Simulation summary

At the HSE06 level, phosphorus on the selenium site in Cd3S2Se2Zn [Cmm2] (sublattice concentration 1/8) (remark: doubtful: a missing or small moment may come from starting with too little spin, or none) shows a theoretical energy gap between occupied and unoccupied states of 0.000 eV.
At the vdW-DF2 level, bromine on the selenium site (next to 1 Cd, 2 Pb and 3 Sn) in CdPbSe4Sn2 [P2/m] (sublattice concentration 1/16) shows a theoretical energy gap between occupied and unoccupied states of 0.000 eV.
At the HSE06 level, a neutral hydrogen interstitial defect in Si6Sn [C2/m] (calculated in a cell of 42 atoms) shows a theoretical energy gap between occupied and unoccupied states of 0.000 eV.
At the WC level, aluminum on the indium site (site 2 of 2) in As2GaIn3Sb2 [Amm2] (sublattice concentration 1/12) shows a theoretical energy gap between occupied and unoccupied states of 0.000 eV.
At the HSE06 level, the neutral magnesium vacancy (site 2 of 4) in Ge3Mg4O16Sn3 [P3m1] (calculated in a cell of 26 atoms) (remark: doubtful: the k-mesh, or the interpolation on it, may be too coarse) shows a theoretical energy gap between occupied and unoccupied states of 0.146 eV.
At the vdW-DF3-opt1 level, copper on the silicon site in hexagonal tungsten disilicide [P6222] (sublattice concentration 1/18) shows a theoretical energy gap between occupied and unoccupied states of 0.000 eV.
According to HSE06, Cd substituting for Ga in Ga2SnTe [I-42d] (12.5% Cd) has a theoretical energy gap between occupied and unoccupied states of 0.000 eV.
According to B3PW91, the neutral plutonium vacancy in Al2Pu [Fd-3m] (calculated in a cell of 24 atoms) has a theoretical energy gap between occupied and unoccupied states of 0.000 eV, a net magnetic moment of the simulation cell (spin only) of 6 μB and a maximum local spin moment of 5.438 μB.
According to MS1, P substituting for Sn in Sn2TiO4 [P42/mbc] (1 in 8) has a theoretical energy gap between occupied and unoccupied states of 0.000 eV.
At the LDA level, Pb2S2SeSn [Pm] shows a theoretical energy gap between occupied and unoccupied states of 0.042 eV.
At the HSE06 level, indium on the mercury site (site 1 of 3) in Hg5Te6Zn [Pmm2] (sublattice concentration 1/10) shows a theoretical energy gap between occupied and unoccupied states of 0.000 eV.
According to r²SCAN, O5VY2 [C2/c] has a theoretical energy gap between occupied and unoccupied states of 0.698 eV.
As measured, VMoO5 (P4/n) has an ordered moment of 0.41 μB (for V, 2 K, neutron powder diffraction). According to revPBE0, vanadyl molybdate [P4/n] has a theoretical energy gap between occupied and unoccupied states of 3.294 eV and a maximum local spin moment of 0.772 μB.
According to LDA, Al8O4PbTi23 [P4mm] has a theoretical energy gap between occupied and unoccupied states of 0.000 eV.
At the r²SCAN+D3(BJ) level, Al substituting for V in HfVO4 [C2/m] (1 in 6) shows a theoretical energy gap between occupied and unoccupied states of 0.594 eV.
At the RS-DDH level, Eu substituting for La (6-fold site) in La3NbO7 [Pnma] (1 in 12) shows a theoretical energy gap between occupied and unoccupied states of 3.732 eV, a net magnetic moment of the simulation cell (spin only) of 6 μB and a maximum local spin moment of 5.993 μB.
At the GW (G0W0 from HSE06) level, the neutral oxygen vacancy (site 6 of 9) in O9Pb2SrTi3 [Pm] (calculated in a cell of 30 atoms) shows a theoretical energy gap between occupied and unoccupied states of 2.033 eV.
At the HSE06 level, the neutral germanium vacancy (site 3 of 6) in CGe11 [C2] (calculated in a cell of 24 atoms) shows a theoretical energy gap between occupied and unoccupied states of 0.081 eV.
According to LAK, Mo3S4Se2Te2W [P3m1] has a theoretical energy gap between occupied and unoccupied states of 0.000 eV.
According to HSE06, Ag substituting for Fe in LiFeMoO4Cl [P21/m] (1 in 4) has a theoretical energy gap between occupied and unoccupied states of 1.632 eV, a net magnetic moment of the simulation cell (spin only) of 13 μB and a maximum local spin moment of 4.103 μB.
According to GGA-PBEsol, Ir substituting for Ti in ilmenite-type ZnTiO3 [R-3] (1 in 8) has a theoretical energy gap between occupied and unoccupied states of 0.000 eV.
At the vdW-DF-C09 level, selenium on the antimony site (next to 3 Al and 1 Ga) in Al3Ga5Sb8 [Cmm2] (sublattice concentration 1/16) shows a theoretical energy gap between occupied and unoccupied states of 0.000 eV.
At the HSE06 level, AgLaO [P4/nmm] shows a theoretical energy gap between occupied and unoccupied states of 0.000 eV.
According to HISS, antimony on the zinc site in wolframite-type zinc tungstate (sublattice concentration 1/4) has a theoretical energy gap between occupied and unoccupied states of 0.357 eV, a net magnetic moment of the simulation cell (spin only) of 1 μB and a maximum local spin moment of 0.199 μB.
According to r²SCAN+rVV10, platinum on the bismuth site (next to 3 S) in Bi3STe2 [P-3m1] (sublattice concentration 1/18) has a theoretical energy gap between occupied and unoccupied states of 0.000 eV.
At the r²SCAN+D3(BJ) level, CdK2Sn [Cmcm] shows a theoretical energy gap between occupied and unoccupied states of 0.145 eV.
At the GGA-PBEsol level, Ce substituting for La in LaAuPb [Cmc21] (1 in 8) shows a theoretical energy gap between occupied and unoccupied states of 0.000 eV.
At the HSE06 level, Cl substituting for Se (site 1 of 4) in ZrSn3Se8 [P-1] (1 in 16) shows a theoretical energy gap between occupied and unoccupied states of 0.000 eV.
At the GGA-PBEsol level, bismuth on the tellurium site (site 2 of 7) in CdHg6Te7 [Cm] (sublattice concentration 1/21) shows a theoretical energy gap between occupied and unoccupied states of 0.000 eV.
According to GGA-PBEsol, Ti substituting for Bi in Ca2BiAsO6 [Cmc21] (1 in 4) has a theoretical energy gap between occupied and unoccupied states of 0.989 eV.
At the HISS level, a neutral phosphorus-on-copper antisite in Cu2O10P2U [C2/m] (calculated in a cell of 30 atoms) shows a theoretical energy gap between occupied and unoccupied states of 0.934 eV, a net magnetic moment of the simulation cell (spin only) of 0.000 μB and a maximum local spin moment of 0.821 μB.
According to r²SCAN+rVV10, a neutral thallium-on-tellurium antisite (next to 3 Ti) in CuTe3TiTl [P-1] (calculated in a cell of 36 atoms) has a theoretical energy gap between occupied and unoccupied states of 0.000 eV.